Formula, Symmetry, Theory, Atomic volume [Å³ per atom], experiment
AgTiF6, No. 5, r2SCAN+U, 15, AgTiF6 (P-1): volume 14.10 Å³/atom (diffraction)
CaSO4, No. 88, r²SCAN, 11, CaSO4 (Cmcm): volume 12.73 Å³/atom (diffraction)